DFT results

Calculations on LaKSiS<sub>4</sub> (P2<sub>1</sub>/m, no. 11) ((001) biaxial strain, ε = +1.2%) with vdW-DF-C09 (remark: doubtful) yield a direction-averaged hole mass m<sub>h</sub> (harmonic mean) of 0.625 m₀. Calculations on Al<sub>4</sub>GaP<sub>4</sub>As (R3m, no. 160) (under 4 GPa pressure) with LDA yield a direction-averaged hole mass m<sub>h</sub> (harmonic mean) of 0.323 m₀. Calculations on WSn<sub>2</sub>SiO<sub>8</sub> (R3m, no. 160) (under 2 GPa pressure) with WC yield a direction-averaged hole mass m<sub>h</sub> (harmonic mean) of 2.933 m₀. With SCAN, we obtain for InBN<sub>2</sub> (P-4m2, no. 115) a direction-averaged hole mass m<sub>h</sub> (harmonic mean) of 0.340 m₀. Calculations on YSeH (P-6m2) (+1.5% biaxial strain in the (0001) plane, other dimensions held) with LDA yield a direction-averaged hole mass m<sub>h</sub> (harmonic mean) of 0.195 m₀. Calculations on Sc<sub>5</sub>B<sub>2</sub>N<sub>7</sub> (C2/m, no. 12) with PBEsol yield a direction-averaged hole mass m<sub>h</sub> (harmonic mean) of 0.580 m₀. Calculations on ordered Hf<sub>0.75</sub>Zr<sub>0.25</sub>S<sub>2</sub> (C2/m, no. 12) (uniaxially strained by +3% along [001], zero transverse strain) with PBE+D3(BJ) yield a direction-averaged hole mass m<sub>h</sub> (harmonic mean) of 0.700 m₀, a ΔE vs. the undeformed cell of 8.111 meV/atom and a σ<sub>uniaxial</sub> (tensile > 0) of 4.046 GPa. With PBE, we obtain for AlScLa<sub>2</sub>O<sub>6</sub> (R-3, no. 148) (remark: doubtful) a direction-averaged hole mass m<sub>h</sub> (harmonic mean) of 1.001 m₀. Calculations on iridium diphosphide (IrP<sub>2</sub>) (P2<sub>1</sub>/c, no. 14) with LDA (remark: doubtful) yield a direction-averaged hole mass m<sub>h</sub> (harmonic mean) of 0.444 m₀. With r2SCAN, we obtain for SnGeO4 (P-421m) a direction-averaged hole mass m<sub>h</sub> (harmonic mean) of 1.466 m₀, a shear modulus (VRH average) of 119.3 GPa, an aggregate Young's modulus Y (VRH) of 304.4 GPa, a C11 of 288.7 GPa and a C12 of 177.2 GPa. With PBE, we obtain for Sc2InGaO6 (P-3m1) (+3% uniaxial strain along [11-20]) a direction-averaged hole mass m<sub>h</sub> (harmonic mean) of 0.683 m₀, a ΔE vs. the undeformed cell of 1.867 meV/atom and a σ<sub>uniaxial</sub> (tensile > 0) of 1.596 GPa. Calculations on GeSiO4 (C2) with LDA (remark: doubtful) yield a direction-averaged hole mass m<sub>h</sub> (harmonic mean) of 3.640 m₀. With rev-vdW-DF2, we obtain for ordered Sn<sub>0.75</sub>Ge<sub>0.25</sub>O (C2/m, no. 12) (uniaxial strain ∥ [001]: +3%) a direction-averaged hole mass m<sub>h</sub> (harmonic mean) of 2.248 m₀, a ΔE vs. the undeformed cell of 0.938 meV/atom and a σ<sub>uniaxial</sub> (tensile > 0) of 0.795 GPa. Calculations on Hg<sub>3</sub>K<sub>2</sub>Ge<sub>2</sub>Te<sub>8</sub> (C2, no. 5) with PBE yield a direction-averaged hole mass m<sub>h</sub> (harmonic mean) of 0.800 m₀. With PBEsol, we obtain for defect chalcopyrite CdGa2S4 (I-4) a direction-averaged hole mass m<sub>h</sub> (harmonic mean) of 0.438 m₀. In the lab, it shows a hole mass of 0.59 m_e (single crystal, 10 K, analysis of measured exciton spectra). With PBEsol+U, we obtain for TiSnPb<sub>2</sub>O<sub>6</sub> (Fm-3m, no. 225) a direction-averaged hole mass m<sub>h</sub> (harmonic mean) of 0.786 m₀. With PBEsol, we obtain for GeSi7 (R3m) a direction-averaged hole mass m<sub>h</sub> (harmonic mean) of 0.200 m₀. Calculations on a sheet of ordered Mo<sub>0.5</sub>W<sub>0.5</sub>S<sub>2</sub> (uniaxial ΔL/L<sub>0</sub> = +4.5% along the in-plane direction orthogonal to a shortest lattice vector) with GFN1-xTB (tight binding) yield a direction-averaged hole mass m<sub>h</sub> (harmonic mean) of 1.012 m₀, a ΔE vs. the undeformed cell of 16.18 meV/atom and a σ<sub>2D</sub> (uniaxial, tensile positive) of 3.636 N/m. Calculations on Cd<sub>2</sub>ZnSe<sub>2</sub>Te (P3m1, no. 156) with LDA (remark: doubtful: the gap is so narrow that the bands may be inverted) yield a direction-averaged hole mass m<sub>h</sub> (harmonic mean) of 0.085 m₀. With AM05, we obtain for titanium orthosilicate (TiSiO<sub>4</sub>) (Cmmm, no. 65) a direction-averaged hole mass m<sub>h</sub> (harmonic mean) of 1.777 m₀. Calculations on InGa3Al2P6 (R3) (-0.5% uniaxial strain along [1-100]) with PBEsol yield a direction-averaged hole mass m<sub>h</sub> (harmonic mean) of 0.299 m₀, a ΔE vs. the undeformed cell of 0.223 meV/atom and a σ<sub>uniaxial</sub> (tensile > 0) of -0.620 GPa. Calculations on ordered Mg<sub>0.2</sub>Zn<sub>0.8</sub>O (Imm2, no. 44) (uniaxial strain ∥ [010]: -1.2%) with r2SCAN (remark: doubtful) yield a direction-averaged hole mass m<sub>h</sub> (harmonic mean) of 0.697 m₀. Calculations on CsNaF2 (P4/mmm) with revPBE (remark: doubtful) yield a direction-averaged hole mass m<sub>h</sub> (harmonic mean) of 1.394 m₀. With PBEsol, we obtain for HfSn2SiO8 (Pmmm) (-2% biaxial strain in the (001) plane) a direction-averaged hole mass m<sub>h</sub> (harmonic mean) of 2.029 m₀, a ΔE vs. the undeformed cell of 18.69 meV/atom and an average in-plane normal stress (+ tensile, − compressive) of -13.45 GPa.